Crystal; Space group; System; Method; Remark; Result; expt.
WMo₆CrN₈; Pm, no. 6; +1% biaxial strain parallel to (001); r²SCAN; -; DOS within ~0.4 eV of E_F 0.444 states/eV per atom; -
half-Heusler ScPdSb; F-43m; +0.75% biaxial strain in the (110) plane; GW (G0W0@PBE); -; calculated band gap 0.39 eV; unstrained ScPdSb (F-43m): band gap 0.23 eV
KFeAsO₄; P2₁2₁2₁, no. 19; -; r²SCAN; -; magnetic moment 0.00 μB/atom; -
BaSr₂V₆O₁₈; C222, no. 21; -; PBE+U; -; formation energy per atom -2.69 eV atom⁻¹; -
Ta5NbC6; Pmmm; -3% biaxial strain in the (001) plane; PBE; -; "DOS within ~0.4 eV of E_F 0.301 states/eV per atom; strain energy per atom 46.92 meV atom⁻¹; direction-averaged in-plane stress σ_ip (positive for tension) -23.24 GPa"; -
In₂AlPSb₂; I4̄m2, no. 119; fixed In₂AlAsSb₂ cell; PET-MAD-S 1.6 (machine-learned potential); -; K_0 44 GPa; -
WMoS₃Se; P3m1, no. 156; -1.2% axial strain in the [0001] direction; GFN1-xTB (tight binding); -; volume 17.6 A^3/atom; -
MnFe3N; P4/mmm; -; SevenNet-l3i5 (machine-learned potential); -; volume 10.4 A^3/atom; -
ordered Ga₀.₇₅Al₀.₂₅N; P3m1, no. 156; +1% biaxial strain parallel to (101̄0); r2SCAN+rVV10; -; volume 11.2 A^3/atom; -
BaClI; F-43m; -; PBEsol; without LO-TO splitting; highest-frequency Γ mode without LO–TO splitting 109 1/cm; -
Li₃CrFe₄O₈; C2/m, no. 12; -; PBE+U; -; "lattice parameter along the a axis 10.33 angstrom; lattice parameter b 6.083 angstrom; c lattice constant 6.135 angstrom; β (conventional cell) 125.9 deg"; -
Ba₃ZrSn₂O₉; Cmmm, no. 65; -; SevenNet-0 (machine-learned potential); -; K_0 143 GPa; -
vacancy-ordered double perovskite Cs₂SnI₆; -; +2% axial strain in the [111] direction; WC; -; "strain energy per atom 1.396 meV atom⁻¹; uniaxial stress (+ tensile, − compressive) 0.527 GPa"; -
Co₂Ni₃Cu₂; Cm, no. 8; -; r²SCAN; -; "DOS within ~0.2 eV of E_F 0.894 states/eV per atom; spin polarization near E_F -67.25 %; highest spin moment of any atom 1.979 μB"; -
WC-type WN; -; +2% biaxial strain parallel to (0001); LDA; -; lowest optical phonon frequency at Γ (imaginary shown as negative) 467.6 1/cm; -
HfZr₂TiN₄; Pmm2, no. 25; -; MACE-MPA-0 (machine-learned potential); without LO-TO splitting; highest-frequency Γ mode without LO–TO splitting 522 1/cm; -